First-principles data

hexagonal Au2BaH2 (space group P-6m2, hexagonal) was studied in r2SCAN, where its cell volume per atom equals 19 Å³ per atom.
Within a learned potential, at 300 K with vibrations, on a structure that the potential relaxed and DFT didn't, monoclinic NbP4 (space group C2/c, monoclinic) is found to have a volume at 300 K from a machine-learned potential including vibrational effects of 17.18 Å³ per atom.
Within r²SCAN+rVV10, LiIn3 (space group Pm-3m) is found to have a cell volume per atom of 22 Å³ per atom.
rhombohedral CaI3Tl (space group R-3, rhombohedral) was studied in r²SCAN+rVV10, where its pressure coefficient of the mean refractive index equals 47.99 10⁻³ per GPa, its max. AOFM for longitudinal acoustic waves equals 128.7 10⁻¹⁵ s³/kg and its Brillouin figure (n⁷p²/ρv)_max equals 1160.1 10⁻⁹ m² s/kg.
When NaOH (Cmcm) is measured, the density is 2.03 g/cm³. orthorhombic sodium hydroxide (space group Pbcm, orthorhombic) was studied in HSE06, where its calculated smallest direct gap equals 5.29 eV, its crystallographic density D_x equals 2.28 g/cm^3 and its energy relative to competing phases equals 8 meV/atom.
orthorhombic H3HfTi (space group Cmme, orthorhombic) (element: H) was studied in PBEsol, harmonic, where its minimum PBEsol ω_opt at Γ (< 0 if imaginary) equals 117 cm^-1, its PBEsol maximum zone-center phonon frequency without the nonanalytic term equals 1417 cm^-1, its minimum phonon wavenumber over wave vectors that double the unit cell (DFT-PBEsol, negative when imaginary) equals 55 cm^-1, its PBEsol frequency of the most unstable phonon mode (negative, or 0 if no mode is unstable) equals 0 cm^-1, its highest phonon frequency calculated with PBEsol equals 1421 cm^-1 and its PBEsol mean phonon frequency ⟨ω⟩ equals 825 cm^-1.
rhombohedral Na2O6TeTi (space group R3, rhombohedral) was studied in HSE06 (remark: without LO-TO splitting), where its maximum zone-center phonon frequency (no LO-TO splitting) equals 722 cm^-1.
ZnSiTe3 (space group C2221) was studied in r²SCAN+rVV10, where its formation energy from the elements equals -0.2 eV/atom.
trigonal Cl3HRb6 (space group P3m1, trigonal) was studied in r²SCAN+rVV10, where its formation energy from the elements equals -1.4 eV/atom.
Within r²SCAN+rVV10, orthorhombic CdCl3H4N (space group Pnma, orthorhombic) is found to have a formation energy from the elements of -1.0 eV/atom.
Within HSE06, hexagonal calcium hydroxychloride (space group P63mc, hexagonal) is found to have a calculated smallest direct gap of 6.98 eV.
tetragonal ordered Mg0.5Cd0.5S (space group P-4m2, tetragonal) was studied in HSE06+D3, where its calculated band-gap energy equals 3.3 eV.
HgSnBiSb (space group P-3m1) was studied in r2SCAN, where its magnetization M equals 0.0 μB/atom.
tetragonal CdMg2 (space group I4/mmm, tetragonal) was studied in r2SCAN, where its spectral width of the hyperbolic region equals 0.00 eV, its CIELAB chroma C*_ab equals 0.00, its L* value equals 96, its red–green coordinate a* equals 0.00, its b* equals 0.00 and its smallest eigenvalue of the plasma frequency tensor equals 8.21 eV.
Experimentally, Al2B2O7Rb2 (P21/c) has a volume of 14.91 Å³/atom (293 K, diffraction). trigonal Al2B2O7Rb2 (space group P312, trigonal) was studied in r2SCAN, where its cell volume per atom equals 15 Å³ per atom.
Within r²SCAN, for the best-conducting or the mean polarisation, orthorhombic C2Si2Y3 (space group Cmmm, orthorhombic) is found to have a lowest plasmon excitation energy (polarization-averaged or polarized along the best-conducting direction) of 14.11 eV.